Simulation summary

Zr2N in P42/mnm by DFT (r2SCAN) -> heat of formation -1.38 eV/atom
ordered SbAsTe₂.₅S₀.₅ in R3m by HSE06 with spin-orbit coupling -> HSE06 band gap including spin-orbit coupling 0.14 eV, HSE06 spin splitting at the valence band maximum 124 meV, coefficient of the k-linear term in the valence-band-edge spin splitting calculated with HSE06 2.82 eV Å, Rashba-like share of the spin pattern at the top of the valence band (HSE06 hybrid functional) 100 %, single-axis spin fraction at the valence band edge in HSE06 50 %, HSE06 overall share of valence-band-edge spins along a single axis 50 %
AgP2 in P21/c, temperature: 300 by Boltzmann equation in r2SCAN -> directionally averaged lattice thermal conductivity κ_L at 300 K from the r2SCAN phonon BTE 1.23 W m⁻¹ K⁻¹, κ_lat along the lowest-conductivity axis (T = 300 K, BTE, r²SCAN) 0.97 W m⁻¹ K⁻¹, κ_L,max/κ_L,min at 300 K (r2SCAN, BTE) 1.64, mean relative phonon linewidth at 300 K (BTE, r2SCAN) 3.10 %, coherence fraction κ_C/(κ_P + κ_C) at 300 K from r2SCAN BTE calculations 10.00 % [observed: thermal conductivity = 1.2 W/(m K) (polycrystal, 295 K, less the electrons' part, lattice part of the measured thermal conductivity)]
strontium metasilicate in Pm3̄m by hybrid DFT (HSE06) -> computed E_g (direct) 5.41 eV
SrNiGa₆ in P4/mmm by DFT (r2SCAN) -> mean atomic volume 18.2 Å³ per atom
Bi3TiO7 in C2221 by DFT (r2SCAN) -> heat of formation -1.75 eV/atom
CuSi2N3 in Cmc21 by hybrid DFT (HSE06) -> magnetic moment per atom 0.00 μB/atom
ScSbO₄ in Cmmm by PBEsol, Reuss's bound at 300 K -> PBEsol Reuss bulk modulus K_R at 300 K 170.7 GPa
K₂Cu₃Se₃ in P6₃/mcm, (202̄3) surface plane by r2SCAN+rVV10 -> workfunction 3.99 eV
ordered Ta₀.₅Nb₀.₅N in P6̄, (101̄1) surface plane by DFT (r2SCAN) -> surface energy per unit area 2.88 J m⁻²
ZnSb₂ in Pna2₁, (1 1 0) surface plane by r2SCAN+rVV10 -> surface energy per unit area 0.54 J m⁻²
AcTa₂O₆ in P4/mmm by r2SCAN+rVV10 -> a-axis plasma frequency 3.43 eV, plasma energy along the b direction 3.43 eV, intraband plasma frequency for c-axis polarisation 3.99 eV, largest plasma energy ħω_p along any direction 3.99 eV
Na₂PdH₄ in I4/mmm by DFT (r2SCAN) -> magnetic moment per atom 0.00 μB/atom
Ag₂CdSiTe₄ in I4̄ by HSE06+D3 -> computed E_g (direct) 1.64 eV, computed energy gap including spin-orbit interaction 1.40 eV, density 6.00 g/cc, energy above the convex hull of competing phases 11 meV per atom
ZnSn₂Cl₆ in P1̄ by DFT (r2SCAN) -> shear modulus 6 GPa, Young modulus 17 GPa
wurtzite-derived magnesium germanium nitride, (1 0 0) surface plane by DFT (r2SCAN) -> ionization potential (IP) 4.97 eV
B2O3 in Aea2 by DFT (r2SCAN) -> bulk modulus K 231 GPa [observed: B2O3 (amorphous): bulk modulus = 12.1 GPa (293 K)]
K₇Ba₅Cu₇O₁₂ in P1̄ by r2SCAN+U -> density 4.34 g/cc, energy above the convex hull of competing phases 9 meV per atom
Ca₉FeO₁₀ in C2/m by hybrid DFT (HSE06) -> heat of formation -2.83 eV/atom
Li₆Zn₂In₄Ga₈Se₁₂S₅ in P3̄m1 by DFT (r2SCAN) -> computed Kane energy parameter of the lowest vertical band-to-band transition 1.66 eV
CuPt-ordered GaAs₀.₅P₀.₅ by BSE on r2SCAN -> P K-edge XLD 0.05 Mb, BSE depth of the lowest-energy P K-edge XAS peak below the CBM -0.5 eV
Li3YP2 in P-3m1 by r2SCAN+rVV10 -> bulk modulus K 66 GPa
Ba2CuO3 in Cmcm by r2SCAN+U -> bulk modulus K 88 GPa
FeB-type manganese monoboride, (2 1 1) surface plane by DFT (r2SCAN) -> surface energy per unit area 2.68 J m⁻²